First-principles data

ordered Mg0.5Zn0.5Se [#156]; DFT (PBE); hole conductivity effective mass (directional harmonic mean) 0.347 m0
ordered In0.75Ga0.25P [#156]; DFT (PBEsol); hole conductivity effective mass (directional harmonic mean) 0.154 m0
O2PbSeZr [#123], external pressure of 12 GPa; r2SCAN meta-GGA; hole conductivity effective mass (directional harmonic mean) 0.165 m0
CdZn4Se5 [I-4m2]; r2SCAN meta-GGA; hole conductivity effective mass (directional harmonic mean) 0.269 m0
HgS2Se2Zn3 [#156]; PBE+D4; hole conductivity effective mass (directional harmonic mean) 0.245 m0; Hill-averaged shear modulus GH 23.64 GPa; aggregate Young's modulus Y (VRH) 63.07 GPa; elastic stiffness coefficient c11 94.07 GPa; elastic stiffness coefficient c12 49.26 GPa
ordered Ga0.8In0.2N [#166], (0001) in-plane biaxial strain of -0.5%; DFT (PBEsol) (remark: doubtful: the k-points may have missed a band edge, or a crossing of bands); hole conductivity effective mass (directional harmonic mean) 0.646 m0
GeO2Pb [#99]; DFT-LDA; hole conductivity effective mass (directional harmonic mean) 1.295 m0; Hill-averaged shear modulus GH 28.45 GPa; aggregate Young's modulus Y (VRH) 72.68 GPa; elastic stiffness coefficient c11 110.6 GPa; elastic stiffness coefficient c12 100.5 GPa
Al2O6PbZr [#123], in the unit cell of BaAl2ZrO6; DFT (PBE); hole conductivity effective mass (directional harmonic mean) 2.191 m0
HgPbSSe [#156]; DFT (PBE); hole conductivity effective mass (directional harmonic mean) 0.535 m0
BGaP2 [#156], (0001) in-plane biaxial strain of -1.6%; PBE+D3(BJ) (remark: doubtful: the gap is so narrow that the bands may be inverted); hole conductivity effective mass (directional harmonic mean) 0.325 m0
Cd2SeTe2Zn [#156]; DFT (PBE) (remark: doubtful: the gap is so narrow that the bands may be inverted); hole conductivity effective mass (directional harmonic mean) 0.151 m0
In4P3As [P3m1]; r²SCAN+rVV10; hole conductivity effective mass (directional harmonic mean) 0.167 m0
BaHf2O6Sr [#123], +2% uniaxial deformation along [110], cell otherwise fixed; r2SCAN meta-GGA; hole conductivity effective mass (directional harmonic mean) 1.284 m0; strain-induced change in total energy 5.143 meV atom⁻¹; σ (uniaxial, tension positive) 6.090 GPa
TiSiO4 (titanium orthosilicate) [#164]; PBE+U; hole conductivity effective mass (directional harmonic mean) 1.232 m0
alpha-silicon nitride; DFT (PBE) (remark: doubtful); hole conductivity effective mass (directional harmonic mean) 1.425 m0
Bi2CaMg2 [#164]; TPSS; hole conductivity effective mass (directional harmonic mean) 0.105 m0; vs experimental value: hole mass 0.46 m_e (single crystal, density-of-states mass from room-temperature Seebeck and Hall data)
O6TiWZn [#8], uniaxial [100] strain of +2%; DFT (PBE) (remark: doubtful); hole conductivity effective mass (directional harmonic mean) 1.743 m0
Na2MoO4 [Fd-3m], +0.5% uniaxial strain along [001]; rev-vdW-DF2; hole conductivity effective mass (directional harmonic mean) 5.907 m0
Al2AsGa6P7 [#156], (0001) in-plane biaxial strain of +1.5%; DFT (PBEsol); hole conductivity effective mass (directional harmonic mean) 0.305 m0; strain-induced change in total energy 5.165 meV atom⁻¹; average in-plane stress (tensile positive) 2.747 GPa
HgMg2S3 [#186]; PBE+D3; hole conductivity effective mass (directional harmonic mean) 0.504 m0
GeO16SiZr6 [#5]; DFT (PBE); hole conductivity effective mass (directional harmonic mean) 2.142 m0
Cl12Cs4GaTa [#166]; DFT (PBEsol); hole conductivity effective mass (directional harmonic mean) 2.819 m0
HfO6Pb2Zr [#107], in the unit cell of Pb2ZrTiO6; DFT (PBEsol); hole conductivity effective mass (directional harmonic mean) 0.488 m0
CdO4Sn3 [#99]; DFT-LDA; hole conductivity effective mass (directional harmonic mean) 1.013 m0